First-principles data

cubic La2O3 in Ia-3 (+0.8% biaxial strain in the (111) plane) was studied in PET-MAD-S 1.6 (machine-learned potential), where its volume equals 18.3 Å³/atom. In the lab, unstrained La2O3 (Ia-3) shows a volume of 18.62 Å³/atom (diffraction).
beta-Sn3N4 in P63/m was studied in HSE06@PBE, where its theoretical band gap equals 1.30 eV. Experimentally, Sn3N4 (γ, spinel, Fd-3m) has a band gap of 1.6 eV (direct, approximate).
Within PBEsol, a nanosheet of GeS (germanium monosulfide) (isotropic in-plane strain of +1.5%) is found to have a lowest optical phonon at the zone centre (negative if imaginary) of 83.87 cm⁻¹.
ScAlN2 in P3m1 (+1.2% uniaxial strain along [11-20]) was studied in PET-OMAD-S+D3(BJ) (machine-learned potential), where its volume equals 12.0 Å³/atom.
Within PBE, K2HgTiTe4 in I-42m, tetragonal (remark: without LO-TO splitting) is found to have a top optical phonon of 254 cm-1.
Within r2SCAN, Nb2Ti3N5 in I4/mmm, tetragonal (uniaxial strain ε = +3% along [100]) is found to have a theoretical band gap of 0.00 eV.
A sheet of AlTaSe2Te2 (+3% uniaxial strain along a shortest lattice vector) was studied in PBEsol, where its density of states within about 0.2 eV of the Fermi level equals 0.321 states/eV per atom and its uniaxial stress, positive in tension equals 0.574 N/m.
Within SevenNet-0 (machine-learned potential), FeCo2 in P-6m2, hexagonal (external pressure of 8 GPa) is found to have a volume of 10.3 Å³/atom.
A nanosheet of W2Mo2S5Se3 was studied in PBEsol+SOC (remark: doubtful), where its ionization energy equals 5.37 eV.
Within r2SCAN, MnPb3Se2Te2 in Pm, monoclinic (remark: not the ground state) is found to have a net moment of 0.62 μB/atom.
SnSi3C4 in Amm2, orthorhombic (uniaxial strain ε = +1.5% along [001]) was studied in GFN1-xTB (tight binding), where its volume equals 11.7 Å³/atom.
Within PBE, CoAl (cobalt aluminide) in C2/m, monoclinic (under biaxial strain of +1% in the (010) plane) is found to have a longest distance from Co to its first shell of neighbours of 3.062 Å and a strain normal to the (010) plane of -0.730 %.
ZrNi3 in Pm-3m was studied in r2SCAN+rVV10, where its shear modulus (Hill average) equals 68.02 GPa, its Young's modulus (Hill average) equals 182.2 GPa, its elastic constant C11 equals 274.0 GPa, its elastic constant C12 equals 146.9 GPa, its elastic constant C44 equals 71.19 GPa and its Poisson's ratio (Hill average) equals 0.340.
Ni3Au2Cd3 in Pmmm (+0.8% biaxial strain in the (001) plane) was studied in r2SCAN, where its volume equals 15.6 Å³/atom.
Within SevenNet-l3i5 (machine-learned potential), RuCo2NiSi8 in P2/m, monoclinic (under biaxial strain of -2.4% in the (100) plane) is found to have an energy relative to the unstrained cell of 6.878 meV/atom and a mean in-plane stress, positive in tension of -3.073 GPa.
Within PET-OMat-S (machine-learned potential), FePt2Ni in P4/mmm, tetragonal is found to have a volume of 13.7 Å³/atom.